Calculations on BeZnSi2P4 [I-4] with r²SCAN yield a volume of 17.8 Å^3/atom.

Calculations on RbTl2GeS3 [C2/m] with r2SCAN+rVV10 yield a volume of 28.7 Å^3/atom.

Calculations on NbFeSi [Pnma] (NM calculation) with r²SCAN yield a volume of 13.3 Å^3/atom.

With r2SCAN+rVV10, we obtain for SrSnS3 [Pnma] a volume of 22.6 Å^3/atom.

Calculations on Fe2GaSi [Fm-3m] with r²SCAN yield a volume of 11.0 Å^3/atom.

Calculations on Tl2Ge2Se5 [C2/c] with r2SCAN+rVV10 yield a volume of 28.9 Å^3/atom. When it is measured, the volume is 29.15 Å³/atom (diffraction).

With r²SCAN, we obtain for LiAl5S8 [F-43m] a volume of 17.9 Å^3/atom.

Calculations on Fe8Ge [I4/mmm] with r²SCAN yield a volume of 12.1 Å^3/atom.

With r²SCAN, we obtain for Fe2Ni5Al [P4/mmm] a volume of 11.1 Å^3/atom.

Calculations on Ni4(PO4)3 [I-42d] with r2SCAN+U yield a volume of 10.2 Å^3/atom.

With r²SCAN, we obtain for rhodium diarsenide [P21/c] a volume of 17.5 Å^3/atom.

Calculations on CsMgAs [P4/nmm] with r2SCAN+rVV10 yield a volume of 30.2 Å^3/atom.

With r²SCAN, we obtain for CaPtGe [P213] a volume of 22.4 Å^3/atom. When CaPtGe (Pnma) is measured, the volume is 19.59 Å³/atom (diffraction).

With r²SCAN, we obtain for Ag4(SO4)Te [P213] a volume of 16.7 Å^3/atom.

Calculations on CaRu2B2 [I4/mmm] (NM calculation) with r²SCAN yield a volume of 15.5 Å^3/atom.

Calculations on Li4FeSbO6 [C2] with r2SCAN+U yield a volume of 9.3 Å^3/atom.

Calculations on MgAu2SnS4 [P-4] with r²SCAN yield a volume of 28.8 Å^3/atom.

Calculations on AgCuCdSiS4 [Pc] with HSE06+D3 yield a volume of 20.0 Å^3/atom.

Calculations on Rb2NaAu7 [Cmmm] with r²SCAN yield a volume of 26.6 Å^3/atom.

With GGA-PBEsol, we obtain for BaNiSn3 [I4mm] a volume of 24.8 Å^3/atom.

Calculations on chromium(III) vanadate-III with r2SCAN+U yield a volume of 11.5 Å^3/atom. Measurements on CrVO4 (Cmcm) find a volume of 11.38 Å³/atom (diffraction).

With r²SCAN, we obtain for quadruple perovskite NaMn7O12 [Im-3] a volume of 9.7 Å^3/atom.

With r2SCAN+rVV10, we obtain for CsLaTe2 [R-3m] a volume of 42.9 Å^3/atom.

Calculations on TiVO4 [P2/c] with r2SCAN+U yield a volume of 10.0 Å^3/atom.

Calculations on Hf2BeSi [P21/m] with r²SCAN yield a volume of 16.2 Å^3/atom.

With r2SCAN+U, we obtain for Fe11Ga13O32 [P-1] a volume of 10.5 Å^3/atom.

Calculations on Co4GaGe3 [R3] with r²SCAN yield a volume of 12.2 Å^3/atom.

With r²SCAN, we obtain for theta-aluminium oxide [C2/m] a volume of 9.4 Å^3/atom. Experiment gives Al2O3 (C2/m) a volume of 9.37 Å³/atom (diffraction).

With HSE, we obtain for perovskite SrBiO3 a volume of 15.4 Å^3/atom. In experiments on it, the volume is 15.38 Å³/atom (diffraction).

With r²SCAN, we obtain for Ca2AuSi2 [Immm] a volume of 21.4 Å^3/atom.

With r²SCAN, we obtain for Mn2Pd5Sn [Pbam] a volume of 15.6 Å^3/atom.

With r²SCAN, we obtain for Sc2Ir6C [Fm-3m] a volume of 14.1 Å^3/atom.